Q: What does GGA-PBE give for La2ScInO6 (Fm-3m) (remark: doubtful: it includes the strain energy of another functional's geometry)?
A: The heat of formation is -2.7 eV atom⁻¹.

Q: What does GLLB-SC give for AlNbO<sub>4</sub> (P-4m2) (at 10 GPa) (remark: doubtful)?
A: The m<sub>e</sub>* is 1.04 mₑ.

In experiments on unstrained FeI3O9 (P63), the ordered moment is 4.08 μB (for Fe, 1.6 K, neutron powder diffraction).
Task: estimate the GGA-PBE result for FeI<sub>3</sub>O<sub>9</sub> (P6<sub>3</sub>) (+2.4% [0001] uniaxial strain, lateral dimensions fixed) (remark: not the ground state; doubtful).
Answer: largest atomic spin magnetic moment 3.974 μ_B and strain energy per atom 0.361 meV atom⁻¹

Q: What does r²SCAN give for HgZnTe<sub>2</sub> (R-3m) (cell parameters taken from CdZnTe<sub>2</sub>)?
A: The electronic density of states near the Fermi level (within about 0.2 eV) is 0.557 states/eV per atom and the average electron speed at the Fermi level is 6.042 10⁵ m/s.

Q: What does GGA-PBE give for tetrataenite (FeNi)?
A: The heat of formation is -0.1 eV atom⁻¹.

Task: estimate the EAM (force field) result for CoPt<sub>2</sub>Ni (Pmmm) (biaxially strained by -1.5% in the (100) plane).
Answer: strain energy per atom 5.008 meV atom⁻¹ and average in-plane stress (tensile positive) -4.168 GPa

Q: What does HSE06@PBE give for Hg<sub>2</sub>FI (I4mm)?
A: The computed band gap is 2.7 eV.

Task: estimate the SCAN result for TiWNbC<sub>2</sub> (R3m) (cell parameters taken from TiWMoC<sub>2</sub>).
Answer: electronic density of states near the Fermi level (within about 0.2 eV) 0.349 states/eV per atom

Q: What does LDA give for zinc blende SiGe (at 4 GPa)?
A: The lattice constant a is 5.418 angstrom, the mass density is 4.205 g/cm³, the ⟨d<sub>NN</sub>⟩ is 2.346 angstrom, the shortest center-to-vertex distance in the Si coordination polyhedron is 2.346 angstrom, the distance from silicon to the furthest atom in its first coordination sphere is 2.346 angstrom and the volumetric change is -4.169 %.

Task: estimate the GGA-PBE result for a free-standing 2D crystal of SnGeSe<sub>2</sub> (+1% in-plane biaxial strain).
Answer: direction-averaged hole mass m<sub>h</sub> (harmonic mean) 0.163 mₑ

Q: What does GGA-PBEsol give for a sheet of MnBiSbSe4?
A: The E<sub>vac</sub> − E<sub>VBM</sub> is 4.8 eV.

Q: What does r²SCAN give for Ga<sub>3</sub>AsSb<sub>2</sub> (P3m1) (biaxially strained by +2% in the (0001) plane)?
A: The lattice constant a is 4.319 angstrom, the lattice constant c is 10.28 angstrom, the mass density is 5.277 g/cm³, the ⟨d<sub>NN</sub>⟩ is 2.577 angstrom, the shortest center-to-vertex distance in the As coordination polyhedron is 2.461 angstrom and the distance from arsenic to the furthest atom in its first coordination sphere is 2.595 angstrom.

Q: What does SCAN give for marcasite-type NiAs<sub>2</sub> (biaxially strained by +2.4% in the (001) plane)?
A: The electronic density of states near the Fermi level (within about 0.2 eV) is 0.393 states/eV per atom.

Q: What does MACE-MPA-0 (machine-learned potential) give for CdSnO<sub>2</sub> (P4mm) (remark: doubtful: it includes the strain energy of another functional's geometry)?
A: The heat of formation is -1.1 eV atom⁻¹.

Task: estimate the MACE-MPA-0 (machine-learned potential) result for Cu2InGaO4 (P-3m1) (-1.2% uniaxial strain along [1-100]).
Answer: volume 13 A^3/atom

Task: estimate the SCAN result for GeZrO<sub>4</sub> (Cmmm) (under uniaxial strain of +2% in the [010] direction).
Answer: computed smallest direct gap 1.903 eV

As measured, SrTiO3 (Pm-3m) has a density of 5.123 g/cm³ (298 K).
Q: What does GGA-PBEsol give for SrTiO3 (Amm2)?
A: The lattice constant a is 3.893 angstrom, the unit-cell edge length b is 5.513 angstrom, the lattice constant c is 5.517 angstrom, the mass density is 5.145 g/cm³, the ⟨d<sub>NN</sub>⟩ is 2.073 angstrom and the shortest center-to-vertex distance in the Sr coordination polyhedron is 2.700 angstrom.

Task: estimate the GGA-PBEsol result for Na8IrPtO8 (P4/m) (+2.4% uniaxial strain along [110]).
Answer: volume 13 A^3/atom

Q: What does PBE+U give for V3Mn9O16 (C2)?
A: The volume is 12 A^3/atom.

Measurements on unstrained ZrNi (Cmcm) find a volume of 16.65 Å³/atom (diffraction).
Q: What does EAM (force field) give for CrB-type ZrNi (biaxially strained by -1.6% in the (001) plane) (remark: doubtful: it relaxed to a cell whose proportions differ from the given one's by over 8%)?
A: The volume is 16 A^3/atom.

In the lab, MgFe2O4 (spinel, Fd-3m) shows an ordered moment of 3.89 μB (for Fe, Fe3+ on tetrahedral A site, 14 mol% Mg on A sites, neutron diffraction).
Q: What does HSE give for MgFe<sub>2</sub>O<sub>4</sub> (I4<sub>1</sub>/amd) (-2.4% [100] uniaxial strain, lateral dimensions fixed)?
A: The computed smallest direct gap is 2.759 eV and the largest atomic spin magnetic moment is 4.213 μ_B.

Task: estimate the r²SCAN result for a free-standing 2D crystal of Nb<sub>2</sub>S<sub>3</sub>Se (remark: doubtful).
Answer: electron work function 6.1 eV

Task: estimate the LDA result for a free-standing 2D crystal of TaS<sub>2</sub> (+3.2% in-plane biaxial strain).
Answer: lowest q = 0 optical phonon frequency ν<sub>opt</sub> (minus sign if imaginary) 207.2 1/cm

Task: estimate the PW91 result for Pt3Zn3Ge2 (R3m).
Answer: electronic density of states near the Fermi level (within about 0.2 eV) 0.389 states/eV per atom